Calculated properties

Rh2PtSn (space group P4/mmm) by r2SCAN+SOC → mean atomic volume 15 Å³ per atom
HfZr3C (space group Pm-3m, No. 221) by PBEsol → mean atomic volume 19 Å³ per atom
zinc-blende GaN (space group F-43m), -2% biaxial strain in the (110) plane by rMS-RPBEl → mean atomic volume 11 Å³ per atom [observed: unstrained GaN (P63mc): volume = 11.52 Å³/atom (diffraction)]
MgHfZrZn (space group P4mm, No. 99) by PBEsol → mean atomic volume 20 Å³ per atom
Sc2Te (space group I4/mmm, No. 139), biaxially strained by -3% in the (001) plane by PBEsol → mean atomic volume 21 Å³ per atom
SnB2TiS6 (space group R-3) by TM → mean atomic volume 20 Å³ per atom
Al7As3Sb4 (space group R3m, No. 160) by r2SCAN → mean atomic volume 27 Å³ per atom
HfZr2N (space group C2, No. 5), +1% uniaxial strain parallel to [100] by MS-PBEl → mean atomic volume 18 Å³ per atom
AuGaI4 (space group I-4, No. 82) by PBEsol → mean atomic volume 37 Å³ per atom
cubic perovskite SrSiO3, -0.8% uniaxial strain parallel to [110] by PBEsol → mean atomic volume 10 Å³ per atom [observed: unstrained SrSiO3 (C2/c): volume = 14.87 Å³/atom (293 K, diffraction)]
HfRu2B2 (space group I4/mmm, No. 139) by MACE-MPA-0 (machine-learned potential) → mean atomic volume 12 Å³ per atom
ordered Rb2S0.5Se0.5 (space group P4/mmm, No. 123) by PBEsol → mean atomic volume 40 Å³ per atom
CO2 (space group C2, No. 5) by SevenNet-l3i5 (machine-learned potential) → mean atomic volume 9 Å³ per atom [observed: CO2 (Pa-3): volume = 14.82 Å³/atom (150 K, diffraction)]
La2TeS (space group P63/mmc) by WC → mean atomic volume 29 Å³ per atom
CuAu-ordered CuAlSe2 (space group P-4m2) by SCAN+rVV10 → mean atomic volume 21 Å³ per atom [observed: CuAlSe2 (I-42d): volume = 21.54 Å³/atom (diffraction)]
K2SnF6 (space group P-31m, No. 162) by r2SCAN+D3(BJ)-ATM → mean atomic volume 18 Å³ per atom
ZrNbSn (space group I4/mmm, No. 139) by HSE06 → mean atomic volume 21 Å³ per atom
MgZn3S2Se2 (space group R3m, No. 160) by PBEsol → mean atomic volume 17 Å³ per atom
MgSnF6 (space group Fm-3m, No. 225) by r2SCAN → mean atomic volume 15 Å³ per atom
LaNi2Sn (space group R-3m, No. 166) by r2SCAN+SOC → mean atomic volume 20 Å³ per atom
Mg3Pb4S7 (space group R-3m) by PBEsol → mean atomic volume 22 Å³ per atom
Ta6NiPt3 (space group Amm2, No. 38) by optB88-vdW → mean atomic volume 17 Å³ per atom
CoSn2 (space group I4/mcm, No. 140), -3% uniaxial strain parallel to [110] by PBEsol → mean atomic volume 17 Å³ per atom [observed: unstrained CoSn2 (I4/mcm): volume = 18.42 Å³/atom (diffraction)]
SnHgS2 (space group P3m1, No. 156), +0.5% uniaxial strain parallel to [11-20] by HSE06 → mean atomic volume 31 Å³ per atom